First-principles data

Al2In2N5Sc (R3m), R3m configuration, 10% heteroatomic pairs; PET-OMat-S (machine-learned potential); V/N 13.6 Å³/atom
RuSe2 (P63/mmc); optB88-vdW; V/N 21.2 Å³/atom; vs lab value: RuSe2 (Pa-3): volume 17.41 Å³/atom (diffraction)
Ni4PtRuSi6 (Pmm2); HISS+SOC; V/N 11.9 Å³/atom
Cu13Pd2 (P-1), +1.5% (001) biaxial strain; MEAM (force field); V/N 12.1 Å³/atom
La3RuSn (Pm-3m); SOGGA; V/N 30.5 Å³/atom
MgCdPd4Ga2 (P4/mmm); r²SCAN; V/N 15.3 Å³/atom
Br8C10N2 (P21/c), pressure: 2 GPa; LDA; V/N 17.2 Å³/atom
MnO4Se (Cmcm), -2.25% (001) biaxial strain; r²SCAN; V/N 12.9 Å³/atom; vs lab value: unstrained MnO4Se (Pnma): volume 13.39 Å³/atom (diffraction)
HfSe2Te2Zr (C2/m); optB88-vdW; V/N 29.3 Å³/atom
C12H8AgN5O3 (C2), pressure: 1.5 GPa; r²SCAN+D3(BJ); V/N 9.8 Å³/atom; vs lab value: C12H8AgN5O3 (C2) at ambient pressure: volume 11.46 Å³/atom (293 K, diffraction)
LuBiO4 (I41/amd); MS-PBEl; V/N 15.3 Å³/atom
AgCuIn (P-6m2), at 6 GPa; PET-MAD-S 1.6 (machine-learned potential); V/N 16.1 Å³/atom
Al2HfTi2Zn2 (C2/m); PET-MAD-S 1.6 (machine-learned potential); V/N 16.2 Å³/atom
C8H5ClN4 (P-1); PET-OMat-S+D3(BJ) (machine-learned potential); V/N 11.2 Å³/atom; vs lab value: volume 11.48 Å³/atom (187 K, diffraction)
tetrataenite (FeNi), uniaxial strain ∥ [100]: +1.5%; EAM (force field) (remark: not the ground state); V/N 10.4 Å³/atom; vs lab value: unstrained FeNi (P4/mmm): volume 11.49 Å³/atom (diffraction)
AlAuCuInTe4 (I-4), -1.6% (110) biaxial strain; optPBE-vdW; V/N 30.9 Å³/atom
AgAl2CuS4 (I-42m), pressure: 10 GPa; SOGGA; V/N 17.4 Å³/atom
Na4C4P3N (Fmm2), C2 order; PBEsol; V/N 20.6 Å³/atom
KNi2S2 (I4/mmm); LDA; V/N 16.3 Å³/atom; vs lab value: volume 18.44 Å³/atom (diffraction)
CuGaMg2Se4 (I-4); HSE06; V/N 24.2 Å³/atom
Pd7Ta (I4/mmm), +1.5% (110) biaxial strain; GFN1-xTB (tight binding); V/N 15.4 Å³/atom
SrZrTi2O7 (C2); rigid-ion Morse (force field); V/N 14.9 Å³/atom
Pd5Pt2 (C2/m); EAM (force field); V/N 14.6 Å³/atom
Br6CsV (F-43m); r²SCAN; V/N 37.5 Å³/atom